Computed values

Q: What does HSE06 give for Ba3Ti3O8 (Cmcm)?
A: The average volume per atom is 14 Å3/atom.

Task: estimate the r2SCAN result for In15SnO24 (R-3).
Answer: average volume per atom 13 Å3/atom

Task: estimate the r2SCAN result for double perovskite Sr2SmSbO6.
Answer: average volume per atom 15 Å3/atom

Task: estimate the r2SCAN result for Ta8Mn (I4/mmm).
Answer: average volume per atom 17 Å3/atom

Task: estimate the r2SCAN result for Zr2GaC (P63/mmc).
Answer: average volume per atom 17 Å3/atom

Q: What does PBE0 give for Sr7Mg16NiO24 (P1)?
A: The average volume per atom is 12 Å3/atom.

Task: estimate the r2SCAN result for V5Ge (Cmmm).
Answer: average volume per atom 13 Å3/atom

Task: estimate the r2SCAN+rVV10 result for LuBiTe3 (R3m).
Answer: average volume per atom 34 Å3/atom

Task: estimate the r2SCAN result for BaNiO2 (Cmcm).
Answer: average volume per atom 16 Å3/atom
In experiments on it, the volume is 15.66 Å³/atom (diffraction).

Task: estimate the r2SCAN+rVV10 result for YInTe2 (R-3m).
Answer: average volume per atom 33 Å3/atom

Q: What does HSE06+D3 give for Sn2Sb2Se4S (P-3m1)?
A: The average volume per atom is 25 Å3/atom.

Q: What does rev-vdW-DF2 give for Te2Se (P63mc)?
A: The average volume per atom is 30 Å3/atom.

Task: estimate the r2SCAN+rVV10 result for CuAu-ordered GaAlAs2 (P-4m2).
Answer: average volume per atom 23 Å3/atom

Task: estimate the r2SCAN+U result for huntite-type lanthanum ferroborate.
Answer: average volume per atom 10 Å3/atom
When LaFe3(BO3)4 (R32) is measured, the volume is 10.09 Å³/atom (diffraction).

Task: estimate the HSE06 result for HfWO5 (C2/c).
Answer: average volume per atom 17 Å3/atom

Task: estimate the r2SCAN result for Zn2GaO2N (Cmc21).
Answer: average volume per atom 12 Å3/atom